Calculated properties

DFT-HSE06 predicts that a neutral Ti vacancy (site 1 of 2) in BaSr2Ti3O9 (space group P-3m1) (30-atom cell) (remark: doubtful) has a computed largest eigenvalue gap in the neighborhood of the Fermi level of 1.237 eV. B3LYP gives GeC₃O₈ (space group C2) a computed largest eigenvalue gap in the neighborhood of the Fermi level of 6.556 eV and a computed gap between the highest occupied and lowest unoccupied levels of 6.556 eV. HSE06@PBE gives the neutral oxygen self-interstitial (Oᵢ) in Te₆O₁₁Br₂ (space group Cmcm) (38-atom supercell) (remark: doubtful) a computed largest eigenvalue gap in the neighborhood of the Fermi level of 2.453 eV. DFT-r2SCAN gives carbon incorporated on the nitrogen sublattice (CN) (site 1 of 6) in InGa₅N₆ (space group P3m1) (1 out of 18) a computed largest eigenvalue gap in the neighborhood of the Fermi level of 1.346 eV and a computed gap between the highest occupied and lowest unoccupied levels of 0.000 eV. HSE06@PBE gives cadmium incorporated on the zinc sublattice (CdZn) in MgZnSiO₄ (space group I2₁2₁2₁) (1 out of 4) a computed largest eigenvalue gap in the neighborhood of the Fermi level of 4.979 eV and a computed gap between the highest occupied and lowest unoccupied levels of 4.979 eV. mBJ gives Cd₂ZnTe₃ (space group P3m1) a computed largest eigenvalue gap in the neighborhood of the Fermi level of 1.880 eV and a computed gap between the highest occupied and lowest unoccupied levels of 1.880 eV. As measured, ZnSe0.5Te0.5 (alloy, F-43m) has a band gap of 2.3 eV. PBE0 predicts that Zn2SeTe (space group P3m1) has a computed largest eigenvalue gap in the neighborhood of the Fermi level of 2.222 eV and a computed gap between the highest occupied and lowest unoccupied levels of 2.222 eV. Experiment gives CuInS2 (chalcopyrite, I-42d) a band gap of 1.5 eV. PBE0 predicts that CuAu-ordered CuInS2 (space group P-4m2) has a computed largest eigenvalue gap in the neighborhood of the Fermi level of 1.766 eV and a computed gap between the highest occupied and lowest unoccupied levels of 1.766 eV. When undoped Si3N4 (amorphous) is measured, the band gap is 5.0 eV (approximate value). GFN1-xTB (tight binding) gives neutral interstitial hydrogen (Hᵢ) in willemite-II trisilicon tetranitride (28-atom supercell) a computed largest eigenvalue gap in the neighborhood of the Fermi level of 4.181 eV and a computed gap between the highest occupied and lowest unoccupied levels of 0.000 eV. LAK predicts that a neutral Li interstitial in Ge2BiSbS5 (space group R3m) (36-atom cell) has a computed largest eigenvalue gap in the neighborhood of the Fermi level of 0.357 eV and a computed gap between the highest occupied and lowest unoccupied levels of 0.000 eV. DFT-r2SCAN predicts that antimony incorporated on the tin sublattice (SbSn) (next to 6 Se) in TiSn₃S₄Se₄ (space group P3m1) (1 out of 9) has a computed largest eigenvalue gap in the neighborhood of the Fermi level of 0.225 eV and a computed gap between the highest occupied and lowest unoccupied levels of 0.000 eV. When Hf3S5Se (alloy, P-3m1) is measured, the band gap is 1.73 eV (300 K, optical absorption edge). DFT-PBE gives Hf3S5Se (space group P3m1) a computed largest eigenvalue gap in the neighborhood of the Fermi level of 0.677 eV and a computed gap between the highest occupied and lowest unoccupied levels of 0.677 eV. DFT-r2SCAN predicts that a neutral germanium monovacancy (VGe) in Mg₂GeSiO₆ (space group R3) (40-atom supercell) has a computed largest eigenvalue gap in the neighborhood of the Fermi level of 4.069 eV and a computed gap between the highest occupied and lowest unoccupied levels of 0.000 eV. PBE+D3(BJ) predicts that BiSbSeTe2 (space group P-1) has a computed largest eigenvalue gap in the neighborhood of the Fermi level of 0.422 eV and a computed gap between the highest occupied and lowest unoccupied levels of 0.422 eV. When undoped Si (diamond structure, Fd-3m) is measured, the band gap is 1.1 eV (0 K). DFT-PBE gives neutral interstitial lithium (Liᵢ) in diamond cubic elemental silicon (32-atom supercell) a computed largest eigenvalue gap in the neighborhood of the Fermi level of 0.598 eV and a computed gap between the highest occupied and lowest unoccupied levels of 0.000 eV. In the lab, ZnFe2O4 (Fd-3m) shows a band gap of 1.88 eV. In the lab, ZnFe2O4 (spinel, Fd-3m) shows an ordered moment of 4 μB (for Fe, extrapolated to 0 K). PBE0 gives zinc iron oxide (space group I4₁/amd) a computed largest eigenvalue gap in the neighborhood of the Fermi level of 3.480 eV, a computed gap between the highest occupied and lowest unoccupied levels of 3.480 eV and a largest atomic spin magnetic moment of 4.220 Bohr magnetons.